formula & symmetry & case & measured & functional & volume per atom [Å^3/atom] \\
\hline
monoclinic Pb6Bi3IBr2 & C2/m, monoclinic & - & - & DFT-HSE06 & 36 \\
monoclinic RuBr3 (ruthenium(III) bromide) & C2/m, monoclinic & - & RuBr3 (P63/mcm): volume = 26.69 Å³/atom (293 K, diffraction) & rVV10 & 26 \\
triclinic Al4Te3SeAt4 & P1, triclinic & at 0.5 GPa & - & HSE06+D3 & 36 \\
trigonal Pt5S3Se5Te2 & P3m1, trigonal & -3% biaxial strain in the (0001) plane & - & r2SCAN+D3(BJ) & 21 \\
Mg2Sc2Au2AgZn & P-4m2 & - & - & DFT-r2SCAN & 18 \\
rhombohedral BiSbAs2 & R3m, rhombohedral & +1% uniaxial strain along [1-100] & - & HSE06+D3(BJ) & 26 \\
cubic BaSrAlTaO6 & F-43m, cubic & - & - & DFT (LDA) & 12 \\
hexagonal CaCuGe & P6_3/mmc, hexagonal & - & CaCuGe (Pna21): volume = 19.46 Å³/atom (diffraction) & DFT-PBEsol & 19 \\
trigonal TiMo3Si2C6 & P3m1, trigonal & - & - & DFT-r2SCAN & 12 \\
LuAgSSe & R-3m & - & - & DFT (LDA) & 21 \\
triclinic CuAgCdSnSSe3 & P1, triclinic & - & - & DFT-r2SCAN & 25 \\
Zr3RhGa3Ge2 & P-62m & - & - & DFT-PBEsol & 17 \\
L12 HfPt3 & - & -1.5% biaxial strain in the (001) plane & unstrained HfPt3 (P63/mmc): volume = 15.83 Å³/atom (diffraction) & SevenNet-0 (machine-learned potential) & 16 \\
orthorhombic LaGeN2F & Cmcm, orthorhombic & -2.4% uniaxial strain along [100] & - & DFT-PBEsol & 15 \\
monoclinic Cd2HgSeTe2 & Cm, monoclinic & - & - & Stillinger-Weber (force field) & 32 \\
NiAs-type IrSn & - & - & volume = 19.05 Å³/atom (diffraction) & DFT-HSE06 & 19 \\
monoclinic ordered InP0.8Sb0.2 & Cm, monoclinic & - & - & HSEsol & 27 \\
tetragonal Ti2Se & P4/nmm, tetragonal & - & Ti2Se (Pnnm): volume = 16.46 Å³/atom (diffraction) & vdW-DF3-opt1 & 17 \\
hexagonal LiCu6Ge & P-6m2, hexagonal & - & - & DFT-r2SCAN & 12 \\
triclinic Sn2PdTeS4Se & P1, triclinic & - & - & rVV10 & 24 \\
ZrPtSn & F-43m & -1.5% uniaxial strain along [001] & - & DFT-r2SCAN & 22 \\
rhombohedral ordered RbBr0.5I0.5 & R-3m, rhombohedral & - & - & DFT-r2SCAN & 46 \\
monoclinic InGaP2O8 & C2, monoclinic & - & - & BEEF-vdW & 15 \\
monoclinic ordered TiSi0.5Ge0.5 & P2/m, monoclinic & - & - & PET-OMAD-S (machine-learned potential) & 15 \\
tetragonal Cs2GeF2Cl4 & I4/mmm, tetragonal & +1% biaxial strain in the (001) plane & - & DFT (LDA) & 25 \\
Heusler TiCo2Ge & - & +2% biaxial strain in the (110) plane & - & PET-OMat-S (machine-learned potential) & 13 \\
wolframite indium niobate & - & - & volume = 11.96 Å³/atom (diffraction) & DFT-HSE06 & 12 \\
orthorhombic LuAu4In & Cmmm, orthorhombic & - & - & SOGGA11 & 20 \\
orthorhombic Nb5Mo & Cmmm, orthorhombic & -1.2% uniaxial strain along [010] & - & DFT-r2SCAN & 18 \\
BeO & P42/mnm & -1% biaxial strain in the (110) plane & unstrained BeO (P42/mnm): volume = 6.97 Å³/atom (diffraction) & DFT-PBEsol & 7 \\
orthorhombic ordered Cs0.75Rb0.25Br & Cmmm, orthorhombic & +3% uniaxial strain along [001] & - & DFT-r2SCAN & 47 \\
Cd2Zr3O8 & C2/m & -2.4% uniaxial strain along [001] & - & DFT-PBEsol & 14 \\